When MoNbTaP3 [P-6, No. 174] is calculated with DFT (PBEsol), the average volume per atom is 15 A^3/atom.

When forsterite (Mg2SiO4) [Pnma, No. 62] (uniaxial ε_[100] = +1.5%, ε⊥ = 0) is calculated with DFT (PBE), the mh* (harmonic average over directions) is 2.278 m0, the E_strain is 1.139 meV per atom and the uniaxial normal stress (compression negative) is 2.666 GPa.

When GeS (Pnma) is measured, the volume is 20.48 Å³/atom (diffraction). When GeS [R3m, No. 160] is calculated with DFT (r2SCAN) (remark: doubtful: it relaxed to a cell whose proportions differ from the given one's by over 8%), the average volume per atom is 21 A^3/atom.

When ZrHf4C4O [R3m, No. 160] is calculated with DFT (PBE), the density of states within about 0.2 eV of the Fermi energy is 0.280 states/eV per atom.

When AlGa5N6 [P31m, No. 157] (+1.5% (0001) biaxial strain) is calculated with DFT (PBEsol), the cell parameter a is 5.571 Å, the c lattice constant is 5.118 Å, the calculated density is 5.549 g/cm^3, the mean nearest-neighbor separation is 1.936 Å, the minimum distance from Al to its nearest neighbors is 1.901 Å and the distance from Al to its farthest first-shell neighbor is 1.911 Å.

When Ga2AlAs3 [Imm2] (+1.6% uniaxial strain along [010], other dimensions held) is calculated with GLLB-SC, the effective mass of electrons is 0.06 m0.

When RbMg2AsSe [I-4m2] is calculated with DFT (PBEsol) (remark: doubtful), the average volume per atom is 32 A^3/atom.

When Pb2ZrTiO6 [P4mm] is calculated with DFT (PBE), the calculated Eg^dir is 2.796 eV.

As measured, unstrained ZnLiN (F-43m) has a band gap of 1.91 eV (at an unstated temperature). We ran HSE06@PBE on Nowotny–Juza ZnLiN (+0.8% (110) biaxial strain) and found that its calculated Eg is 1.8 eV.

When VCuOTe [P4/nmm, No. 129] is calculated with PBE+U, the density of states within about 0.2 eV of the Fermi energy is 0.256 states/eV per atom, the spin polarisation near the Fermi level is 56.52 % and the highest spin magnetic moment among all atomic sites is 2.013 μB.

When kesterite SnZnCu2Se4 (uniaxial strain ε = -0.75% along [001]) is calculated with DFT (PBE), the mean transverse normal strain is 0.285 %.

We ran PET-OMAD-S (machine-learned potential) on TaTiN2 [I4_1/amd, No. 141] and found that its formation energy per atom is -1.6 eV/atom.

We ran GFN1-xTB (tight binding) on W2SSe3 [P3m1] (+0.75% uniaxial strain along [1-100]) and found that its calculated Eg is 1.4 eV.

We ran HSE06@PBE on BaMgC2O6 [R-3m] (+2.25% biaxial strain in the (10-10) plane) and found that its calculated Eg is 6.1 eV.

When CuAu-ordered GaP0.5As0.5 [P-4m2, No. 115] is calculated with MACE-MPA-0 (machine-learned potential) (remark: without LO-TO splitting), the highest optical phonon frequency at Γ is 328 cm⁻¹.

When NbZrSrKO6 [F-43m, No. 216] is calculated with DFT (PBEsol), the average volume per atom is 13 A^3/atom.

We ran DFT (PBEsol) on TaYO4 [P-4m2, No. 115] and found that its mh* (harmonic average over directions) is 1.335 m0.

We ran SevenNet-0 (machine-learned potential) on ordered Hf0.75Zr0.25N [Cmmm, No. 65] and found that its average volume per atom is 12 A^3/atom.

When In3Sb [Pmm2, No. 25] (-2.4% (100) biaxial strain) is calculated with DFT-LDA, the cell parameter a is 3.162 Å, the b lattice parameter is 5.229 Å, the c lattice constant is 5.933 Å, the calculated density is 7.891 g/cm^3, the mean nearest-neighbor separation is 3.140 Å and the minimum distance from In to its nearest neighbors is 3.139 Å.

When CoRu2Ba3O9 [P-3m1, No. 164] is calculated with PBE+U, the formation energy per atom is -2.2 eV/atom.

Measurements on InSb (F-43m) find a volume of 34.12 Å³/atom (diffraction). When InSb [Cmcm, No. 63] is calculated with DFT (PBEsol), the average volume per atom is 27 A^3/atom.

When ordered TiSi0.75Ge0.25 [Fmmm, No. 69] is calculated with DFT (PBEsol), the formation energy per atom is -0.6 eV/atom.

When Cr2SrAs2 [I4/mmm, No. 139] (uniaxial ε_[001] = +3.6%, ε⊥ = 0) is calculated with DFT (PBE), the mean nearest-neighbor separation is 2.672 Å, the minimum distance from Cr to its nearest neighbors is 2.508 Å and the distance from Cr to its farthest first-shell neighbor is 2.776 Å.

We ran DFT (PBEsol) on ordered CdSe0.25Te0.75 [P-4m2, No. 115] and found that its Debye temperature ΘD from the average sound velocity is 165.7 K.

When MgO [Fm-3m] (+1.5% uniaxial strain along [110]) is calculated with PBE+D3(BJ), the mh* (harmonic average over directions) is 0.858 m0, the E_strain is 1.830 meV per atom and the uniaxial normal stress (compression negative) is 4.508 GPa.

We ran PET-OMat-S (machine-learned potential) on ordered ReS0.5Se1.5 [P3m1, No. 156] (remark: doubtful: it includes the strain energy of another functional's geometry) and found that its formation energy per atom is -0.1 eV/atom.

When GaInNAs [P3m1, No. 156] is calculated with PET-MAD-S 1.6 (machine-learned potential), the bulk modulus B0 is 77 GPa.

We ran DFT (PBEsol) on Ag3Au [Pmmn, No. 59] (uniaxial strain ε = -2.4% along [010]) and found that its cell parameter a is 2.853 Å, its b lattice parameter is 9.205 Å, its c lattice constant is 5.054 Å, its calculated density is 13.03 g/cm^3, its mean nearest-neighbor separation is 2.833 Å and its minimum distance from Ag to its nearest neighbors is 2.831 Å.

When cubic ZrC is calculated with SCAN, the density of states within about 0.2 eV of the Fermi energy is 0.136 states/eV per atom, the direction-averaged ωp is 3.247 eV and the (ρλ)_avg over directions is 31.79 10⁻¹⁶ Ω m².

We ran SevenNet-0 (machine-learned potential) on HfWO5 [Amm2] and found that its average volume per atom is 15 A^3/atom.

We ran WC on ordered Mg0.75Zn0.25O [P4/mmm, No. 123] and found that its calculated Eg is 2.6 eV.

We ran DFT-LDA on ordered CoSi0.5Ge0.5 [P4/mmm, No. 123] (uniaxial strain ε = +2% along [110]) and found that its magnetic moment is 0.2 Bohr magnetons per atom.